Simulation summary

Crystal, Symmetry, System, Theory, Remark, Mean electron effective mass [electron masses], measured
wurtzite zinc(II) oxide, #186, -, PBE, -, 0.15, electron mass = 0.24 m_e (298 K)
ferroelectric LN, -, -, PBE, doubtful, 1.33, -
rock-salt rubidium bromide, #225, -2% [001] uniaxial strain, PBEsol, -, 0.36, -
Zn3SO2, Cmc21, +1% biaxial strain in the (001) plane, PBE, -, 0.15, -
zinc-blende ZnS, F-43m, -, SCAN, -, 0.19, electron mass = 0.2 m_e (infrared cyclotron resonance in pulsed fields)
Ga2SiO5, Pnnm, +1% biaxial strain in the (010) plane, PBE, -, 0.35, -
Al5C3N, #194, +2% [0001] uniaxial strain, MS2, -, 0.35, -
BGaAlP3, #44, -, PBEsol, -, 0.34, -
Cd2Zn3S3Se2, #160, -0.8% (0001) biaxial strain, WC, -, 0.13, -
SrSnS3, P63mc, -, r²SCAN+rVV10, doubtful, 0.54, -
Ba3GaPO7, #186, -, PBE, -, 0.50, -
CaZrTa2O8, #5, "-1.5% (100) biaxial strain, out-of-plane dimension fixed", PBEsol, -, 1.16, -